Computed values

(100)-oriented Ni2LuB2C surface in I4/mmm, d_slab = 8.7 Å
functional: PBE
mean nearest-neighbour distance: 1.832 Å
film thickness measured between the outermost atomic centers: 7.128 Å
minimum atomic pair distance r_min: 1.454 Å

AuMgF3 in Pm-3m
functional: PBEsol
unit-cell parameter a: 3.930 Å
density ρ: 7.613 g/cm³
mean nearest-neighbour distance: 2.128 Å
mean nearest-neighbour (NN) distance of gold for a coordination number of 12: 2.779 Å

ordered Sc0.5In0.5N in P3m1
functional: PBEsol
remark: doubtful
ε(0): 14.9

Sc4AlInN6 in Cmmm
functional: r²SCAN
Voigt–Reuss–Hill shear modulus: 151.7 GPa
Young's modulus (Voigt–Reuss–Hill average): 367.1 GPa
frequency of the highest optical mode at Γ in the computed cell: 637.4 cm⁻¹

α-LiGaO2 in R-3m, (11-20) surface, 7.3 Å film
functional: SevenNet-0 (machine-learned potential)
E_surf: 1.38 J m⁻²

(0001)-oriented hcp Zn surface in P6_3/mmc, d_slab = 7.2 Å
functional: PBEsol
theoretical band-gap energy: 0.00 eV
measured: bulk Zn (P63/mmc): band gap 0 eV (a metal, no gap)

NbTaZr2Hf2N6 in C2
functional: SevenNet-0 (machine-learned potential)
volume per atom: 11.7 Å^3/atom

Cd4P6ICl in C2
functional: r2SCAN+rVV10
effective mass of electrons: 0.33 m₀

RuNiCo2Si8 in Fmmm, neutral Co_Si defect, cell size N_atoms = 24
functional: PBE
electronic density of states near the Fermi level (within about 0.4 eV): 0.425 states/eV per atom
DOS spin polarization near EF: -3.20 %
net magnetic moment of the simulation cell (spin only): 0.657 Bohr magnetons
highest spin magnetic moment among all atomic sites: 0.604 Bohr magnetons

(110)-oriented zinc blende BP surface, d_slab = 9.6 Å
functional: PBEsol
valence band maximum below the vacuum level: 5.57 eV

ordered AlAs0.25Sb0.75 in Pmm2
functional: HSE06@PBE
theoretical band-gap energy: 1.41 eV

(100)-oriented ordered GaP0.4As0.6 surface in Imm2, d_slab = 3.9 Å
functional: PBEsol+D3(BJ)
theoretical smallest direct gap: 1.726 eV
measured: bulk GaP0.4As0.6 (alloy, F-43m): band gap 1.91 eV (300 K)

Ge5Si11 in Pm, neutral Ge vacancy (site 4 of 5), 32-atom cell, Ge-rich
functional: MS2
remark: doubtful: it includes the strain energy of another functional's geometry
formation energy E_f: 2.94 eV

diaspore (HAlO2) in Pnma, (010) surface, 5.7 Å film
functional: HSE06@PBE
theoretical band-gap energy: 6.20 eV

ordered SnS1.5Se0.5 in Ima2, neutral Sn_i defect, cell size N_atoms = 24
functional: PBE
greatest distance moved by any host atom: 0.142 Å

(010)-oriented ordered W0.25Mo0.75 surface in Immm, d_slab = 8.9 Å
functional: PBE
electron work function: 4.27 eV

(100)-oriented Ga2S3 surface in Imm2, d_slab = 12.6 Å
functional: HSE06
theoretical band-gap energy: 3.09 eV
measured: bulk Ga2S3 (α): band gap 3.42 eV (77 K, transmission and reflectivity)

rutile (TiO2), (110) facet, d_slab = 6.5 Å
functional: r²SCAN
mean nearest-neighbour distance: 1.847 Å
film thickness measured between the outermost atomic centers: 5.966 Å
minimum atomic pair distance r_min: 1.767 Å

Al6Co in C2/m
functional: EAM (force field)
bulk modulus B: 84 GPa

(010)-oriented Al2Mg surface in Cmmm, d_slab = 12.6 Å
functional: r²SCAN
remark: doubtful: it includes the strain energy of another functional's geometry
E_surf: 0.88 J m⁻²

Sn2Si3Ge5 in C2
functional: PBEsol
unit-cell parameter a: 12.83 Å
cell length b: 5.763 Å
c: 9.073 Å
density ρ: 4.775 g/cm³
mean nearest-neighbour distance: 2.447 Å
β (conventional cell): 134.8 deg

(11-20)-oriented B2NP surface in P3m1, d_slab = 8.6 Å
functional: LDA
theoretical smallest direct gap: 0.904 eV

HfO2 in Pbca
functional: PBE
unit-cell parameter a: 5.192 Å
cell length b: 5.338 Å
c: 10.23 Å
density ρ: 9.862 g/cm³
mean nearest-neighbour distance: 2.110 Å
minimum atomic pair distance r_min: 2.068 Å
measured: a = 5.06, b = 10.017, c = 5.228 Å (diffraction, on the paper's own axes); HfO2 (phase not stated): density 10.108 g/cm³ (X-ray diffraction)

ordered W0.5Mo0.5O3 in Pm, free-standing 2D crystal, 1 layer thick
functional: rVV10
effective mass of electrons: 0.53 m₀

L12 Pt3Sc in Pm-3m, Li_Pt defect, 16.7% Li substitution
functional: PBEsol
remark: doubtful
electronic density of states near the Fermi level (within about 0.4 eV): 0.317 states/eV per atom

AlGa2In3As6 in P-4m2, Si_As defect (site 2 of 3), 1-in-12 replacement
functional: PBEsol
unit-cell parameter a: 4.120 Å
c: 17.88 Å
⟨dNN⟩ (dopant site, 4-fold coordination): 2.497 Å
change in average atomic volume: -0.340 %

CsCdBr3 in P63/mmc, (10-10) surface, 19.8 Å film
functional: PBEsol
E_vac − E_CBM: 2.82 eV

Ga3AlAs4 in P3m1, (11-20) surface, 8.1 Å film
functional: PBE
mean nearest-neighbour distance: 2.461 Å
film thickness measured between the outermost atomic centers: 6.548 Å
minimum atomic pair distance r_min: 2.430 Å

Ti2GeSi3 in C2
functional: WC
theoretical band-gap energy: 0.00 eV

ScCsBr2Cl in P4/mmm
functional: SCAN
volume per atom: 30.3 Å^3/atom

In4N2PAs in I-42m, neutral As_P defect, 32-site supercell, all Δμ = 0 relative to the elemental phases
functional: MACE-MPA-0+D3(BJ) (machine-learned potential)
formation energy E_f: 0.17 eV

(010)-oriented Ag2Na3F5 surface in Immm, d_slab = 7.3 Å
functional: HSE06@PBE
theoretical band-gap energy: 3.42 eV